Mn2 Mo1 (#139) / r2SCAN+rVV10 (remark: doubtful) / ΔE_f: 0.14 eV/atom
B1 In2 La1 Rh2 (#123), using the LaCo2In2B cell parameters / HSE06 / minimum optical phonon frequency ω_min at the Γ point (imaginary modes negative): 90.52 1/cm
BaCdOS (P63mc) / r²SCAN (remark: without LO-TO splitting) / highest-frequency Γ mode without LO–TO splitting: 519 1/cm
Si2N2O (Cmc21), -0.5% uniaxial strain along [001] / PET-OMat-S (machine-learned potential) / mean atomic volume: 12.1 Å³ per atom; vs measured: unstrained Si2N2O (Cmc21): volume = 11.82 Å³/atom (diffraction)
La3 Lu1 Na4 O4 (#107) / r²SCAN / minimum optical phonon frequency ω_min at the Γ point (imaginary modes negative): 51.07 1/cm
C2 Mo1 Si2 Ti3 (#25) / r2SCAN+SOC / ΔE_f: -0.29 eV/atom
W5Mo3 (Pm) / MACE-MPA-0 (machine-learned potential) / minimum optical phonon frequency ω_min at the Γ point (imaginary modes negative): 72.90 1/cm
Ga2 Se2 Te1 (#109) / MS1 / mean atomic volume: 29.7 Å³ per atom; vs measured: volume = 28.26 Å³/atom (diffraction)
Cs1 H3 Na2 (#71) / PBEsol / static dielectric constant: 9.5
HfTaZnGa (I-4m2) / r²SCAN / ΔE_f: -0.23 eV/atom
Sn4S2Se5Te (P3m1) / rVV10 / bulk modulus B: 33 GPa
zinc-blende GaN, sheared by +2.4% between the [110] and [001] axes / HSE06 / theoretical lowest direct band-gap energy E_dir: 2.918 eV; vs measured: unstrained GaN (cubic, F-43m): band gap = 3.3 eV
Sn1 V5 (#65) / PBEsol / bulk modulus B: 182 GPa
Al4 As1 Sb3 (#25) / r2SCAN+D4 / ΔE_f: -0.31 eV/atom
BaNi (P63/mmc) / LDA (remark: doubtful) / mean Fermi velocity ⟨v_F⟩: 2.286 10⁵ m/s
GaAsS3Se (P1) / r²SCAN / static dielectric constant: 8.7
Mg2 S3 Se1 Sr2 (#25) / r²SCAN / orientationally averaged electronic relative permittivity ε_r,∞: 4.607 / directionally averaged long-wavelength refractive index: 2.146
HfAu2In (Fm-3m) / vdW-DF2 / density of electronic states g(E) within roughly 0.2 eV on either side of the Fermi level: 0.435 states/eV per atom
AsP (P-3m1) / r2SCAN+D4 / mean atomic volume: 23.5 Å³ per atom
Ag2 Au2 Sb1 Sn1 (#99) / PET-MAD-S 1.6 (machine-learned potential) (remark: doubtful: the cell and its end members may not have kept one structure) / excess enthalpy over a mechanical mixture of P4mm Ag4SnSb and P4mm Au4SnSb: -65.43 meV per atom
Al1 Sb1, [110] axis strained uniaxially by +1% / PET-MAD-S 1.6 (machine-learned potential) (remark: without LO-TO splitting) / highest-frequency Γ mode without LO–TO splitting: 306 1/cm; vs measured: unstrained Al1 Sb1 (F-43m): highest zone-centre phonon = 319 cm⁻¹ (infrared reststrahlen reflectivity)
Mg1 Se5 Sn2 Zn2 (#160) / PBEsol / ΔE_f: -0.56 eV/atom
RbVI3 (P63/mmc) / PBEsol (remark: not the ground state) / elastic constant C11: 26.64 GPa / elastic constant C12: 9.69 GPa / elastic constant C13: 6.36 GPa / elastic constant C33: 29.98 GPa / elastic constant C44: -2.15 GPa / maximum site-projected spin moment: 2.697 μ_B; vs measured: ordered moment = 1.4 μB (for V, extrapolated to 0 K)
RuB2 (Pmmn), -0.5% biaxial strain in the (010) plane / optB86b-vdW / density of electronic states g(E) within roughly 0.2 eV on either side of the Fermi level: 0.213 states/eV per atom / total energy per atom referenced to zero strain: 0.924 meV per atom / direction-averaged in-plane stress σ_ip (positive for tension): -3.109 GPa
Be4 Ir1 Tl1 (#216) / MS0 / density of electronic states g(E) within roughly 0.2 eV on either side of the Fermi level: 0.183 states/eV per atom
Pt3 Sn1 (#194), using the Ni3Sn cell parameters / PBEsol / ρ_ab (phonon-limited, 300 K): 15.53 micro-ohm cm / phonon contribution to the c-axis resistivity at 300 K: 3.877 micro-ohm cm / electron-phonon coupling parameter: 0.232 / electron mean free path λ (300 K): 16.27 nm; vs measured: Pt3 Sn1 (Pm-3m): resistivity = 162 μΩ cm (film, 60 nm, 295 K, DC transport on a Hall bar)
Ge1 Li1 Os1 Ta1 (#216), using the LiTaOsSi cell parameters / Hartree-Fock / theoretical band gap E_g: 6.41 eV
Cd1 Cu1 In1 Mg1 Se4 (#8) / PBEsol / polycrystalline shear wave velocity: 1.836 km/s / Debye temperature from elastic constants: 208.8 K
Al3 Mo4 (#191) / TM / mean atomic volume: 14.8 Å³ per atom
In1 Li3 (#225), under an applied pressure of 3 GPa / r²SCAN / lattice parameter a: 6.431 angstrom / mass per unit volume: 3.387 g/cm^3 / average nearest-neighbor distance: 2.785 angstrom / avg. NN distance at the In site (8 neighbors): 2.785 angstrom
Ga2 Mg1 O6 Zn2 (#160) / r²SCAN / static dielectric constant: 11.1
SrCa4CdSe6 (C2/m) / PBEsol / ΔE_f: -1.77 eV/atom